Computed values

DFT (PBEsol) run on Ti2NbGe6, (001) film, about 14 Å thick ({0001} on the underlying hexagonal axes), with Zr for the outermost Ti finished: vacuum work function = 3.61 eV
HSE06 hybrid DFT run on Ge6MgRh4 (I-42m, No. 121), neutral rhodium vacancy, 33-atom supercell, referenced to the pure elements (remark: doubtful: it includes the strain energy of another functional's geometry) finished: formation energy = 3.33 eV
r2SCAN meta-GGA run on Ru2PtGa4 (I4/mmm), neutral He interstitial, 28-atom cell, from the pure elements finished: formation energy = 1.25 eV
PET-OMat-S (machine-learned potential) run on Nb7Ru (I4/mmm, No. 139) finished: formation enthalpy = -0.11 eV atom⁻¹
r2SCAN meta-GGA run on CaInMg2O (P4/mmm, No. 123) finished: atomic volume = 18.6 A^3/atom
DFT (PBEsol) run on Hf3O12SnZn4 (P-1, No. 2) finished: atomic volume = 11.1 A^3/atom
r2SCAN+D3(BJ) run on Cl6Cu2Sn (R3, No. 146), 2D sheet, 4-layer stack finished: harmonic mean of the directional hole effective masses = 1.755 m0
HSE06+D3 run on Br6HOs (C2/m, No. 12) finished: atomic volume = 29.9 A^3/atom
HSE06 hybrid DFT run on Al2Ge4Sr3 (C2/m, No. 12), (110) face, 7.9 Å thick film finished: ionization potential (IP) = 3.03 eV
HSE06 hybrid DFT run on HgSeTe2Zn2 (Pm, No. 6), substitutional cadmium on the zinc site (site 4 of 4), doped with 12.5% cadmium finished: calculated maximum bandgap in the neighbourhood of the Fermi energy = 0.918 eV, calculated energy gap between occupied and unoccupied states = 0.918 eV
PET-OMat-S (machine-learned potential) run on Tl2HgSiTe4 (I-42m) finished: atomic volume = 33.4 A^3/atom
MGGAC run on Ba2Bi2Sn (P4/mbm, No. 127), (100) face, 8.4 Å thick film finished: vacuum work function = 2.49 eV
r2SCAN meta-GGA run on AgCu4F8 (C2/m, No. 12), neutral copper vacancy (site 2 of 2), 26 atoms per supercell (remark: doubtful: the average over energy may be far from the value at the Fermi level itself, and can even change the other way) finished: density of states N(E) averaged over approximately EF ± 0.4 eV = 0.332 states/eV per atom, near-EF spin polarization = -48.63 %
r2SCAN meta-GGA run on Zr6CrN7 (R-3m), neutral Zr vacancy (site 2 of 3), 42-atom cell finished: average outward relaxation of the first-neighbor shell around the defect = 0.079 angstrom, largest host-atom relaxation distance = 0.086 angstrom
DFT-LDA run on F4Ir (Fdd2, No. 43), (100) face, 14.0 Å thick film finished: ionization potential (IP) = 7.35 eV
PET-OMat-S (machine-learned potential) run on Pd2Se3Tl (P-3m1, No. 164), substitutional iridium on the palladium site (6-fold site), site fraction 1/12 finished: energy of substitution = 0.43 eV
DFT (PBEsol) run on Hf4Nb2TiC7 (Imm2), N substituting for C (site 3 of 7), 1 in 14 finished: energy of substitution = -2.12 eV
GAM run on Al2Co3Pt2Ti3 (C2/m, No. 12) finished: total magnetic moment per atom = 0.35 Bohr magnetons per atom
HSE06 hybrid DFT run on Zr2TiGeO8 (P1) finished: calculated maximum bandgap in the neighbourhood of the Fermi energy = 4.709 eV, calculated energy gap between occupied and unoccupied states = 4.709 eV
optB88-vdW run on AlAs2Ga5P4 (Cm, No. 8) finished: calculated bandgap energy = 1.30 eV
OFR2 run on FeSi2 (P4/mmm), Sb substituting for Si, 1 in 36 (remark: doubtful: it includes the strain energy of another functional's geometry) finished: energy of substitution = 2.31 eV
r2SCAN meta-GGA run on Bi5Sb7 (Cm, No. 8), (010) face, 19.9 Å thick film finished: electron affinity χ = 4.19 eV
r2SCAN meta-GGA run on Ca2GeO4 (Fddd, No. 70), substitutional aluminum on the germanium site, site fraction 1/6 finished: net spin magnetization integrated over the cell = 1 Bohr magnetons, maximum spin magnetic moment on a single atom = 0.189 Bohr magnetons
GLLB-SC run on GaS (C2/m, No. 12), 2D sheet, layer number N = 1 finished: calculated minimum direct band gap = 3.976 eV [measured: bulk GaS (P63/mmc): smallest direct gap = 2.92 eV (modulated reflectance at room temperature)]
MS0 run on Cu2CdGeTe4 (I-42m), Cr substituting for Cu, 1 in 8 (remark: doubtful: the moment doesn't fit the electron count, so bands are partly filled on this k-mesh) finished: net spin magnetization integrated over the cell = 4.63 Bohr magnetons, maximum spin magnetic moment on a single atom = 3.965 Bohr magnetons
PET-OMAD-S (machine-learned potential) run on Pd3Sc2Zr (P4/mmm, No. 123), (110) face, 4.6 Å thick film finished: surface energy σ = 1.21 J m-2
HISS run on Ti2Pt, (100) film, about 8 Å thick finished: vacuum work function = 3.69 eV
TM run on BaIn2Te4 (I422, No. 97), neutral tellurium on the indium site, 28 atoms per supercell finished: net spin magnetization integrated over the cell = 1 Bohr magnetons, maximum spin magnetic moment on a single atom = 0.210 Bohr magnetons
r2SCAN meta-GGA run on Al2Cu5 (R-3m, No. 166), (10-11) face, 11.5 Å thick film (remark: doubtful: a label or description may not fit the structure that was computed) finished: vacuum work function = 4.34 eV
r2SCAN meta-GGA run on Rh3Ru4 (P63/m, No. 176), (0001) face, 4.3 Å thick film finished: surface energy σ = 2.51 J m-2
r2SCAN meta-GGA run on NbW3Rh4Ni8 (I4/mmm) finished: mass density = 12.53 g cm⁻³, average nearest-neighbour interatomic distance = 2.582 angstrom, lattice parameter a = 7.369 angstrom, unit-cell edge length c = 7.448 angstrom, avg. distance from W to its 12 NNs = 2.607 angstrom, avg. distance from Nb to its 12 NNs = 2.638 angstrom
TASK run on Br3Pd (C2/m, No. 12), 2D sheet, 3-layer stack finished: vacuum work function = 5.98 eV